AuCd-type MoIr, ε_[001] = -1%, uniaxial; HSE06 hybrid DFT (remark: without LO-TO splitting); top optical phonon 233 cm-1
Zr2CrAu in Fm-3m; GGA-PBEsol (remark: without LO-TO splitting); top optical phonon 194 cm-1
Rb2NaCe3S6 in C2/m; GGA-PBEsol; net moment 0.2 μB/atom
hexagonal diamond Si; r2SCAN meta-GGA; volume 20 Å³/atom; vs observed: Si (Fd-3m): volume 20.02 Å³/atom (298 K, diffraction)
BaCdGa in P63/mmc; HSE06 hybrid DFT (remark: without LO-TO splitting); top optical phonon 140 cm-1
CsNaTe in P6̄m2; GGA-PBEsol; bulk modulus 15 GPa
alpha-Zn₂V₂O₇; r²SCAN+D3(BJ); mean electronic relative permittivity 4.148; long-wavelength refractive index (mean over directions) 2.037
C₆N₄ in P2₁/c, under 1.5 GPa pressure; HSE06+D3(BJ) (remark: without LO-TO splitting); top optical phonon 2399 cm-1
ordered CaS₀.₂₅Se₀.₇₅ in Cmmm, -1.2% (001) biaxial strain; r2SCAN meta-GGA; lowest optical phonon at the zone centre (negative if imaginary) 90.94 cm⁻¹; mean electronic relative permittivity 5.001; long-wavelength refractive index (mean over directions) 2.236
NiZnAl₄ in I4₁/amd; DFT-LDA; energy of formation -0.3 eV/atom
ordered Zr₀.₅Ti₀.₅Au₄ in P4/m; r2SCAN meta-GGA; density of states within about 0.4 eV of the Fermi level 0.540 states/eV per atom; highest zone-centre vibration of the computed cell 201.6 cm⁻¹; energy of mixing from TiAu4 and ZrAu4 in the I4/m structure 0.781 meV/atom
Hg₆S₅Se in P31m; PET-OMat-S (machine-learned potential); bulk modulus 47 GPa
Ca₃PN₃ in P4/mmm; PET-MAD-S 1.6 (machine-learned potential); bulk modulus 87 GPa
Ir₁₀NiPt in I4/mmm; GGA-PBEsol; volume 14 Å³/atom
NaBe4As3 in R-3m; mBEEF; theoretical band gap 0.9 eV
Hf2ZrTiN4 in Pmmm; GGA-PBEsol; bulk modulus 280 GPa